Calculated properties

Na2Ti6O13 [C2/m] was studied in vdW-DF2, where its volume equals 12.9 Å³/atom. In experiments on Na2Ti6O13 (C2/m), the volume is 12.20 Å³/atom (diffraction).

Within PBE0, Ti2Na2Sb2O [I4/mmm] is found to have a spin moment of Ti of 0.76 μB.

perovskite lanthanum rhodate was studied in DFT-HSE06, where its volume equals 12.3 Å³/atom. In experiments on LaRhO3 (Pnma), the volume is 12.43 Å³/atom (294 K, diffraction).

Within rVV10, HgPt [P4/mmm] is found to have a lattice constant a of 3.060 Å and a lattice constant c of 3.996 Å. Measurements on HgPt (P4/mmm) find a = 2.971, c = 3.825 Å (diffraction).

Within DFT-PBEsol, bertrandite Be4Si2O9H2 is found to have an elastic constant C33 of 219 GPa, an elastic constant C44 of 87.4 GPa and an elastic constant C66 of 60.4 GPa.

barium manganese fluoride [Cmc2_1] was studied in DFT-r2SCAN, where its lattice constant a equals 4.244 Å, its lattice constant b equals 15.047 Å and its lattice constant c equals 5.956 Å. Experiment gives it a = 4.22 Å (on the paper's own axes).

Within rev-vdW-DF2, V5Ge3 [I4/mcm] is found to have a volume of 13.6 Å³/atom. When V5Ge3 (P63/mcm) is measured, the volume is 14.23 Å³/atom (diffraction).

Within PBE0, cubic copper nitride (r2SCAN-optimized structure) is found to have a calculated least direct gap of 2.25 eV. As measured, Cu3N (cubic anti-ReO3, Pm-3m) has a smallest direct gap of 1.68 eV (film, 300 K, FTIR transmission and reflection).

Nd3Ga3Ge2O10S3 [P-62c] was studied in DFT-PBEsol, where its lattice constant a equals 10.019 Å and its lattice constant c equals 7.319 Å. Experimentally, it has a = 10.016, c = 7.337 Å (hexagonal, single crystal).

Within optB86b-vdW, cesium tetrachlorocuprate [Pnma] is found to have a calculated least direct gap of 0.30 eV.

Within r2SCAN+D3, VAgCs2S4 [Fddd] is found to have a volume of 30.5 Å³/atom. In the lab, VAgCs2S4 (Fddd) shows a volume of 30.87 Å³/atom (diffraction).

Within r2SCAN+D4, alpha-vanadium pentoxide [Pmmn] is found to have a volume of 12.5 Å³/atom. As measured, it has a volume of 12.80 Å³/atom (292 K, diffraction).

hexagonal perovskite Ta4Ba5O15 (r2SCAN-optimized structure) was studied in B3LYP, where its calculated least direct gap equals 4.92 eV.

C15 V2Hf [Fd-3m] was studied in vdW-DF3-opt2, where its formation energy equals 0.03 eV/atom.

Within r2SCAN0, C15 Ir2Sc is found to have a volume of 16.3 Å³/atom. Experiment gives it a volume of 16.53 Å³/atom (diffraction).

Within revPBE, B2 RhSc is found to have a lattice constant a of 3.249 Å. As measured, it has a = 3.206 Å (experimental lattice constant quoted from earlier work).

Within optB86b-vdW, NaLiHSiB3O8 [P21/c] is found to have a calculated band gap of 5.38 eV.

HgYCsSe3 [Cmcm] was studied in DFT (LDA), where its formation energy equals -1.28 eV/atom.

C15 Ru2La [Fd-3m] was studied in rev-vdW-DF2, where its volume equals 18.7 Å³/atom. When it is measured, the volume is 19.49 Å³/atom (diffraction).

Within B3LYP, antimony arsenide [R3m] (remark: it relaxed far from the starting structure) is found to have a calculated least direct gap of 2.57 eV.

Within r2SCANh, NbPt3 [P21/m] is found to have a formation energy of -0.78 eV/atom.

Within DFT-PBEsol, B33 NiZr [Cmcm] is found to have a lattice constant a of 3.260 Å, a lattice constant b of 9.877 Å and a lattice constant c of 4.016 Å. In the lab, it shows a = 3.268, b = 9.937, c = 4.101 Å (diffraction, on the paper's own axes).

Within DFT-r2SCAN, CsGeB3O7 [Pna21] is found to have a formation energy of -2.39 eV/atom.

Within r2SCAN+D4, Ti4O7 [P-1] is found to have a volume of 10.5 Å³/atom. When it is measured, the volume is 10.57 Å³/atom (diffraction).